DFT results

compound & space group & system & theory & remark & result & experiment \\
\hline
Br4 Ra1 Sr1 & R-3m & under biaxial strain of +2% in the (0001) plane & PBEsol & - & theoretical smallest direct gap 4.330 eV & - \\
Te1 Zn1 & P3m1 & - & HSE06 & - & theoretical smallest direct gap 2.246 eV & Te1 Zn1 (zincblende, F-43m): band gap = 2.3 eV \\
Ba3 O7 Sr4 & Immm & - & PBEsol0+SOC & - & theoretical smallest direct gap 4.428 eV & - \\
CdI2-type HfSe2 & - & -0.5% axial strain in the [11-20] direction & CAM-B3LYP & - & theoretical smallest direct gap 4.763 eV & unstrained HfSe2 (1T, P-3m1): smallest direct gap = 2.02 eV (reflectivity) \\
As2 Na2 Th1 & P-3m1 & (11-20) biaxial strain, ε_∥ = +2.4%, ε_⊥ = 0 & HSE06 & - & theoretical smallest direct gap 2.074 eV; energy relative to the unstrained cell 9.233 meV/atom; mean in-plane stress, positive in tension 2.187 GPa & - \\
ordered Mg0.6Zn0.4Se & I-4m2 & - & M05-2X & - & theoretical smallest direct gap 5.227 eV & - \\
Au1 Lu1 O1 S1 & Cmme & - & HSE06 & - & theoretical smallest direct gap 0.950 eV & - \\
ordered PbS0.5Se0.25Te0.25 & C2/m & - & CAM-B3LYP & - & theoretical smallest direct gap 3.277 eV & - \\
Sn2ZrF8 & C2/m & -2.4% biaxial strain in the (001) plane & DD-RSH-CAM & - & theoretical smallest direct gap 6.734 eV & - \\
In2CO & P-4m2 & - & HSE06 & doubtful & theoretical smallest direct gap 0.537 eV & - \\
Ga2 O3 & R3m & - & TASK & - & theoretical smallest direct gap 3.676 eV & Ga2 O3 (β, C2/m): smallest direct gap = 4.9 eV (ARPES) \\
ordered Mg0.5Cd0.5S0.75Se0.25 & P3m1 & - & PBEsol & - & theoretical smallest direct gap 1.327 eV & - \\
Al1 In2 N4 Y1 & I-4 & same cell size and shape as ScIn2AlN4 & HSE06 & - & theoretical smallest direct gap 2.920 eV & - \\
C2 K1 Pd1 Rb1 & P3m1 & - & HSE06 & - & theoretical smallest direct gap 2.394 eV & - \\
ordered Cd0.5Zn0.5SnAs2 & I-4 & under 6 GPa pressure & TASK & - & theoretical smallest direct gap 0.975 eV & - \\
Ba2MgS3 & P-3m1 & on the lattice of Sr2MgS3 & r²SCAN0+SOC & - & theoretical smallest direct gap 3.906 eV & - \\
I5 In4 Rb1 & I4/m & under biaxial strain of +1.5% in the (001) plane & PBE0+SOC & - & theoretical smallest direct gap 3.081 eV; energy relative to the unstrained cell 1.974 meV/atom; mean in-plane stress, positive in tension 0.443 GPa & - \\
Be3 Se1 Te3 Zn1 & R3m & - & DD-RSH-CAM & - & theoretical smallest direct gap 2.872 eV & - \\
Bi1 Lu1 O2 S1 & P3m1 & - & LC-ωPBE & - & theoretical smallest direct gap 8.160 eV & - \\
ordered Sn0.125Si0.875 & I-42m & under 1 GPa pressure & r2SCAN & - & theoretical smallest direct gap 0.806 eV & - \\
F1 Se1 Zn1 & C2 & - & PBEsol & - & theoretical smallest direct gap 1.539 eV & - \\
V2MoO8 & Cmm2 & -0.75% uniaxial strain along [010] & GW (G₀W₀@HSE06) & - & theoretical smallest direct gap 3.101 eV & - \\
Al2 Ga2 N3 P1 & Cmm2 & - & Hartree-Fock & - & theoretical smallest direct gap 7.171 eV & - \\
BaAg2SiS3Se & P1 & - & HSE06 & - & theoretical smallest direct gap 2.103 eV & - \\
Ba2 Pb1 Se4 Sr1 & P2/m & - & TASK & - & theoretical smallest direct gap 3.451 eV & - \\
ordered Cd0.25Zn0.75S & P-4m2 & - & GW (G₀W₀@r²SCAN) & - & theoretical smallest direct gap 3.054 eV & Cd0.25Zn0.75S (alloy, P63mc): band gap = 3.2 eV (film, optical absorption) \\
B1 Ga3 P4 & R3m & +1% axial strain in the [0001] direction & HSE06 & - & theoretical smallest direct gap 1.613 eV & - \\
NaLiAg2HfS4 & P-42m & +1% biaxial strain in the (001) plane & LDA & - & theoretical smallest direct gap 2.254 eV & - \\
Br6 Ru1 Zr1 & P31m & same cell size and shape as ZrRuI6 & DD-r²SCANH & - & theoretical smallest direct gap 4.011 eV & - \\
O2 Sr1 & Immm & +2% axial strain in the [100] direction & DD-r²SCANH & - & theoretical smallest direct gap 6.202 eV & - \\
ordered PbSe0.5Te0.5 & R-3m & - & WC & - & theoretical smallest direct gap 0.515 eV & PbSe0.5Te0.5 (alloy, Fm-3m): band gap = 0.3 eV (300 K, optical gap) \\
ordered Ga0.5Al0.5N & Pmmn & under biaxial strain of -3% in the (100) plane & rSCAN & - & theoretical smallest direct gap 2.875 eV & - \\